## rock salt lithium hydride, ε_[110] = +1.5%, uniaxial
PBE+D3(BJ) results
total energy per atom referenced to zero strain: 0.549 meV/atom
stress along the uniaxial loading direction (positive for tension): 1.588 GPa

## Cd2Hg5Se7 in R3m, No. 160
PBEsol results
formation energy from the elements: -0.30 eV/atom

## cubic aluminium trifluoride, Pm-3m starting model
HSE06@PBE results
calculated smallest direct gap: 10.53 eV
experiment: AlF3 (R-3c): band gap = 11.0 eV (approximate value)

## Hg6S3Se2Te in P3m1, No. 156
MACE-MPA-0 (machine-learned potential) results
elastic stiffness c44: 11.59 GPa
Hill-averaged Poisson ratio: 0.352
v_L (polycrystal): 2.848 km s⁻¹
shear sound speed (polycrystalline): 1.360 km s⁻¹
elastic-constant Debye temperature T_D: 146.5 K

## CdPb4Se5 in I-4m2, No. 119
PBEsol results
electron effective mass: 0.56 m_0

## SrAg2 in Imma, No. 74
PBE results
cell volume per atom: 26.3 Å^3/atom
experiment: volume = 25.57 Å³/atom (diffraction)

## ScNaInHg in P4/nmm
PET-OMat-S (machine-learned potential) results
bulk modulus: 45 GPa

## ordered Si0.5Sn0.5 in C2/c, No. 15, (001)-plane biaxial strain: -0.5%
revPBE results
calculated smallest direct gap: 0.557 eV